With TM, we obtain for CoNiAgSb4 (C2/m) an electronic density of states near the Fermi level (within about 0.4 eV) of 0.548 states/eV per atom.
With HSE, we obtain for UFe4Al8 (#139) an electronic density of states near the Fermi level (within about 0.4 eV) of 0.373 states/eV per atom, an electron spin polarization in an energy window around EF of -24.64 % and a largest local spin magnetic moment μ_spin of 2.472 μ_B. Experimentally, it has an ordered moment of 1.08 μB (for Fe, the antiferromagnetic component of a canted Fe moment, at 4.2 K, by neutron diffraction, on a single crystal).
With HSE, we obtain for Ba3Mg6Pt3Ag2Au (Fmm2) (+3% biaxial strain in the (010) plane) (remark: doubtful: the average over energy may be far from the value at the Fermi level itself, and can even change the other way) an electronic density of states near the Fermi level (within about 0.4 eV) of 0.374 states/eV per atom.
With r²SCAN, we obtain for ZrNbPd12Sb2 (#139) an electronic density of states near the Fermi level (within about 0.4 eV) of 0.462 states/eV per atom, a Hill-averaged shear modulus GH of 61.74 GPa, a polycrystalline Young's modulus (Hill) of 165.8 GPa, an elastic stiffness coefficient c11 of 226.3 GPa, an elastic stiffness coefficient c12 of 146.9 GPa and an elastic stiffness coefficient c13 of 145.7 GPa.
Calculations on Ta4Te7S (#6) with r2SCAN+rVV10 yield an electronic density of states near the Fermi level (within about 0.4 eV) of 0.497 states/eV per atom.
Calculations on Fe3Co2PtNi6 (#6) with GGA-PBEsol yield an electronic density of states near the Fermi level (within about 0.4 eV) of 1.082 states/eV per atom, an electron spin polarization in an energy window around EF of -44.80 % and a largest local spin magnetic moment μ_spin of 2.716 μ_B.
With r²SCAN, we obtain for BiSb3S6 (#15) (remark: doubtful: the cells may differ in a second way, such as a distortion that only some of them made, so their differences needn't come from the stated change) an electronic density of states near the Fermi level (within about 0.4 eV) of 0.306 states/eV per atom.
With PBEsol+SOC, we obtain for Cr4Al11 (#2) (at a pressure of 12 GPa) (remark: doubtful: the cells may differ in a second way, such as a distortion that only some of them made, so their differences needn't come from the stated change) an electronic density of states near the Fermi level (within about 0.4 eV) of 0.513 states/eV per atom and a largest local spin magnetic moment μ_spin of 0.001 μ_B.
Calculations on Y8AlSb3Te4 (#166) with GAM yield an electronic density of states near the Fermi level (within about 0.4 eV) of 0.366 states/eV per atom.
With DFT-LDA, we obtain for Fe10CoPd (#12) (+2% strain applied along the [010] axis) an electronic density of states near the Fermi level (within about 0.4 eV) of 0.854 states/eV per atom, an electron spin polarization in an energy window around EF of -24.00 % and a largest local spin magnetic moment μ_spin of 2.712 μ_B.
Calculations on FeGe2 (#123) (non-spin-polarized) with WC yield an electronic density of states near the Fermi level (within about 0.4 eV) of 0.580 states/eV per atom.
With GGA-PBEsol, we obtain for Zr3PO (#161) (R3 chemical order, 100% hetero-pairs) an electronic density of states near the Fermi level (within about 0.4 eV) of 0.529 states/eV per atom and an energy measured from that of the R-3 ordering with an unlike-pair fraction of 25% of 42.98 meV atom⁻¹.
With DFT-LDA, we obtain for Sc2NiPd (#123) an electronic density of states near the Fermi level (within about 0.4 eV) of 0.749 states/eV per atom.
With r²SCAN, we obtain for Zr3Ni4Ge2Si2 (#71) an electronic density of states near the Fermi level (within about 0.4 eV) of 0.377 states/eV per atom.
With optB88-vdW, we obtain for IrRh2Pt12 (#87) an electronic density of states near the Fermi level (within about 0.4 eV) of 1.552 states/eV per atom.
With HISS, we obtain for La10Ag8LiZn (#139) an electronic density of states near the Fermi level (within about 0.4 eV) of 0.754 states/eV per atom.
With HSE, we obtain for Pd3Ni3GeSi5 (#99) an electronic density of states near the Fermi level (within about 0.4 eV) of 0.225 states/eV per atom.
Calculations on Hf4AlC3 (P63/mmc) (+0.5% biaxial strain in the (11-20) plane) with MS-PBEl yield an electronic density of states near the Fermi level (within about 0.4 eV) of 0.216 states/eV per atom.
With rMS-RPBEl, we obtain for Ti2Ta2Se7Te (#6) ((001) biaxial strain, ε = -1%) an electronic density of states near the Fermi level (within about 0.4 eV) of 0.423 states/eV per atom.
Calculations on Lu2NO (#166) with r²SCAN yield an electronic density of states near the Fermi level (within about 0.4 eV) of 0.218 states/eV per atom.
With r²SCAN, we obtain for NpH3 (P-3m1) (+2.4% biaxial strain in the (0001) plane) an electronic density of states near the Fermi level (within about 0.4 eV) of 0.516 states/eV per atom, a strain energy of 7.857 meV atom⁻¹ and an average in-plane stress (tensile positive) of 4.661 GPa.
Calculations on CrInAl2 (#139) with BEEF-vdW yield an electronic density of states near the Fermi level (within about 0.4 eV) of 0.378 states/eV per atom and a largest local spin magnetic moment μ_spin of 2.647 μ_B.
Calculations on Hf4NiP (#124) with GGA-PBEsol yield an electronic density of states near the Fermi level (within about 0.4 eV) of 0.811 states/eV per atom.
With GGA-PBEsol, we obtain for Cu5AuAg2In6Sn2 (Fmm2) (+2.4% biaxial strain in the (010) plane, other dimensions held) (remark: doubtful) an electronic density of states near the Fermi level (within about 0.4 eV) of 0.315 states/eV per atom and a strain energy of 10.66 meV atom⁻¹.